Calculated properties

V5CAs3 in P63/mcm was studied in PBEsol, where its bulk modulus equals 193 GPa. Within r2SCAN+rVV10, La3N2 in P-3m1 is found to have an exfoliation energy of 90.28 meV/Å². Within r2SCAN, Sc₄ZrN₄ in R3̄m is found to have an energy of formation of -1.90 eV/atom. Within r2SCAN+rVV10, PtICl(11̄0) surface in P1̄ is found to have a surface energy of 0.15 J/m2. Within r2SCAN, the (031) surface of ZrTiMo in Imma is found to have a surface energy of 2.36 J/m2. Within r2SCAN, Ta₆C₅(131) surface in C2/m is found to have an adsorption energy of F by r2SCAN of -1.649 eV. ZnInGaO₄ in R3m was studied in HSE06, where its calculated least direct gap equals 2.99 eV and its calculated band gap with spin-orbit coupling equals 2.98 eV. Measurements on ZnInGaO4 (R-3m) find a band gap of 3.27 eV (powder, optical gap). Within LDA, the (111) surface of AuCu3-type YIn3 in Pm-3m is found to have a surface energy of 0.85 J/m2. BaLa2Ru in Pmmn was studied in PBEsol, where its density equals 5.98 g/cm³, its energy above competing phases equals 40 meV/atom and its states at Fermi level equals 0.63 per eV per atom. FeCo₄ in I4/m was studied in r2SCAN, where its net moment equals 2.11 μB/atom. In the lab, Fe0.2Co0.8 (alloy) shows a saturation moment per atom of 1.95 μB. Within r2SCAN, Li₂Nb₄O₁₁ in C2/c is found to have a net moment of 0.00 μB/atom. La₃Mg₇Sn₄(112) surface in C2/m was studied in r2SCAN+rVV10, where its work function equals 3.69 eV. BaCaTe4 in I422 was studied in r2SCAN+rVV10, where its bulk modulus equals 36 GPa. Within r2SCAN+rVV10, TlV₂Te₄ in C2/m is found to have an energy of the cheapest swap of two unlike atoms of 1.79 eV. HgSb₂ in P3̄m1 was studied in r2SCAN+rVV10, where its volume equals 28.6 Å³/atom. Sr2NbN3 in C2/c was studied in r2SCAN, where its volume equals 17.7 Å³/atom. Ba₂SrV₂O₈ in R3̄m was studied in r2SCAN, where its volume equals 15.4 Å³/atom. Ti5Re11 in Pm-3m was studied in r2SCAN, where its shear modulus equals 158 GPa and its Young's modulus equals 402 GPa. Within the study of a defect (r2SCAN+rVV10, along one configuration coordinate), N substituting for S in Cd₄Se₃S in Pmn2₁ is found to have a width of the defect's emission band at half its height, at 300 K of 0.19 eV. La₅In₃ in I4/mcm was studied in a learned potential, on slabs that it relaxed and DFT didn't, where its mean surface energy of the equilibrium shape, from slabs that a learned potential relaxed and DFT didn't equals 1.01 J/m², its share of the equilibrium shape on its main form of face, from slabs that a learned potential relaxed and DFT didn't equals 36 %, its flatness of the equilibrium shape, from slabs that a learned potential relaxed and DFT didn't equals 1.083, its elongation of the equilibrium shape, from slabs that a learned potential relaxed and DFT didn't equals 1 and its sphericity of the equilibrium shape, from slabs that a learned potential relaxed and DFT didn't equals 0.98. Within r2SCAN+rVV10, Rb2Ag2HfS4 in C222 is found to have a net moment of 0.00 μB/atom. Within r2SCAN, CaAl2Se2S2 in Fddd is found to have a volume of 23.6 Å³/atom. Within RPBE, MoP₂(100) surface in Cmc2₁ is found to have an adsorption energy of CO by RPBE of -1.44 eV. Within r2SCAN, Cu₂MgIn₂S₅ in Cm is found to have an energy of formation of -0.83 eV/atom. TiTa₆Re₅ in P4/mmm was studied in r2SCAN+rVV10, where its volume equals 16.1 Å³/atom. Pt₄BeZn₃ in P4/mmm was studied in r2SCAN, where its mean energy of a set of vacancies equals 1.02 eV. The (10-14) surface of LaFe(BO3)2 in R-3 was studied in r2SCAN+U, where its ionization energy equals 6.24 eV. BaSrPb₂O₆ in Pmc2₁ was studied in r2SCAN, where its bulk modulus equals 120 GPa. Within r2SCAN, Ti₆AuGa in Pm3̄ is found to have a shear modulus of 74 GPa and a Young's modulus of 188 GPa. Within r2SCAN, Zr₇SnO₁₆ in P1 is found to have a shear modulus of 93 GPa and a Young's modulus of 233 GPa. Bi₃InTa₄O₁₆ in P1 was studied in G0W0@r2SCAN, where its calculated band gap by G0W0 equals 4.47 eV. AgPd₂PtS₄(110) surface in P4₂/m was studied in r2SCAN, where its surface energy equals 0.77 J/m2.